First-principles data

crystal & symmetry & case & theory & remark & atomic volume [Å3/atom] & measured \\
\hline
tetragonal FePt$_3$ & I4/mmm & - & DFT-LDA & - & 14.0 & FePt3 (Pm-3m): volume 14.42 Å³/atom (diffraction) \\
Nb2CS2 & R-3m & - & r2SCAN+D3(BJ) & - & 15.8 & volume 15.76 Å³/atom (diffraction) \\
hexagonal ZrMnGe & P$\bar{6}$2m & spins parallel & MS-PBEl & - & 16.9 & - \\
Cu4Si & I4/m & +0.5% uniaxial strain along [110] & GGA-PBEsol & - & 11.5 & - \\
trigonal Cd$_2$ZnS$_2$Se & P3m1 & at 4.5 GPa & PET-MAD-S 1.6 (machine-learned potential) & - & 22.8 & - \\
triclinic C$_3$H$_{20}$Cl$_2$N$_2$O$_5$Pt & P$\bar{1}$ & at 2 GPa & rVV10 & doubtful: the cell isn't fully relaxed & 8.2 & C3H20Cl2N2O5Pt (P-1) at ambient pressure: volume 9.32 Å³/atom (150 K, diffraction) \\
rhombohedral IrS$_2$ & R$\bar{3}$m & - & DFT-LDA & - & 17.6 & IrS2 (Pnma): volume 16.54 Å³/atom (diffraction) \\
cubic MgCo$_3$V$_4$O$_{12}$ & Im$\bar{3}$ & - & GGA-PBEsol & doubtful & 9.3 & - \\